First-principles data

Compound; Space group; Method; Remark; Result; expt.
NaTiCl5; No. 1; r2SCAN+U; -; volume 30.9 Å³ per atom; -
CaFe2Si2; I4/mmm; DFT-r2SCAN; the magnetic order is undecided; "magnetization 0.60 T; unsigned degree of spin polarisation at EF 58 %; energy of the lowest non-ferromagnetic order relative to the ferromagnetic state 2.7 meV per magnetic atom"; -
MnNiBi; No. 216; DFT-r2SCAN; -; "mass per unit volume 9.63 g/cm3; signed distance to the hull of all other phases (positive above) 84 meV/atom; cohesive energy 3.50 eV per atom; DOS at EF 0.32 per eV per atom"; -
NiFeF7; No. 2; DFT-r2SCAN; -; ΔHf -2.03 eV per atom; -
Cs2KLaCl6; No. 148; r2SCAN0; -; total magnetic moment per atom 0.00 μB per atom; -
TiTa2O6; No. 12; r2SCAN+U; -; "largest atomic magnetic moment 0.66 μB; magnetization 0.00 T"; -
NaLa2RhO6; P21/c; DFT-r2SCAN; the magnetic order is undecided; "largest atomic magnetic moment 0.93 μB; magnetization 0.18 T; energy of the lowest non-ferromagnetic order relative to the ferromagnetic state 3 meV per magnetic atom"; -
TbSF; No. 129; DFT-PBE; 4f moments left out; total magnetic moment per atom 0.00 μB per atom; -
CuMnO2(OH)2; No. 8; r2SCAN+rVV10; the magnetic order is undecided; "largest atomic magnetic moment 2.44 μB; magnetization 0.33 T; energy of the lowest non-ferromagnetic order relative to the ferromagnetic state -68 meV per magnetic atom"; -
ICl3; No. 2; r2SCAN+rVV10; -; volume 29.5 Å³ per atom; volume = 29.24 Å³/atom (123 K, diffraction)
CsAsF6; R-3m; r2SCAN+rVV10; -; volume 16.7 Å³ per atom; -
GdNiZnGa3; No. 63; r2SCAN+rVV10; -; ΔHf -0.54 eV per atom; -